Calculated properties

Se (selenium) [P3121, #152], +2% biaxial (0001) strain at constant perpendicular cell length / PBE+D3(BJ) (remark: doubtful) / mean high-frequency relative permittivity: 18.22; vs lab value: unstrained Se (P3121): electronic permittivity 8 (in the basal plane, 298 K, crystalline)
Ru2WTi [P4/mmm, #123] / PBE / density of states N(E) averaged over approximately EF ± 0.2 eV: 0.685 states/eV per atom / mean carrier speed at the Fermi energy: 4.756 10⁵ m/s
AlBN2 [Amm2, #38], at a pressure of 1 GPa / LDA (remark: doubtful) / direction-averaged hole mass mh (harmonic mean): 1.657 m_0
CdSnS2 [P4mm, #99] / rev-vdW-DF2 (remark: doubtful) / density of states N(E) averaged over approximately EF ± 0.2 eV: 0.130 states/eV per atom
Sn2HfS5Se [P3m1, #156] / r²SCAN+D3(BJ) / direction-averaged hole mass mh (harmonic mean): 0.585 m_0
HfNbC2 [P4/mmm] / WC / average volume per atom: 11.6 Å³/atom
cubic potassium hexachlorostannate(IV), (001) in-plane biaxial strain of +1.5% / HSE06 / calculated Eg: 3.76 eV
Mo4Se3Te5 [Pm, #6], uniaxial strain ε = +1% along [010] / rVV10 / ΔE vs. the undeformed cell: 0.701 meV atom⁻¹ / uniaxial stress (tension positive): 0.810 GPa
Al2CoCu [Fm-3m, #225] / SevenNet-0 (machine-learned potential) / formation energy from the elements: -0.41 eV per atom
KLaSn2O6 [P4/mmm], +1.5% uniaxial strain along [001] / SevenNet-l3i5+D3(BJ) (machine-learned potential) / ΔE vs. the undeformed cell: 2.266 meV atom⁻¹ / uniaxial stress (tension positive): 3.474 GPa
SnSi4Ge5 [I-4m2], -0.5% uniaxial strain along [110] / GFN1-xTB (tight binding) / calculated Eg: 0.26 eV
Sn2ZnMgO6 [R3, #146] / rigid-ion Morse (force field) (remark: without LO-TO splitting) / highest phonon wavenumber at q = 0 (without LO–TO splitting): 753 cm-1
wurtzite GaAs [P63mc] / PBEsol (remark: without LO-TO splitting) / highest phonon wavenumber at q = 0 (without LO–TO splitting): 264 cm-1; vs lab value: GaAs (P63mc): highest zone-centre phonon 267 cm⁻¹ (nanostructure, Raman scattering at room temperature)
PtRuGeSi [P4mm] / PBEsol / formation energy from the elements: -0.39 eV per atom
NiPtGe2 [Pmc21, #26], +3.6% biaxial (001) strain at constant perpendicular cell length / MACE-MPA-0 (machine-learned potential) / ΔE vs. the undeformed cell: 27.40 meV atom⁻¹ / avg. in-plane stress (+ = tension): 7.055 GPa
Mn2La2O3Se2 [I4/mmm, #139], NSP calculation / PBEsol / density of states N(E) averaged over approximately EF ± 0.2 eV: 0.850 states/eV per atom / energy difference ΔE with respect to the ferromagnetically initialised state: 617.8 meV per Mn atom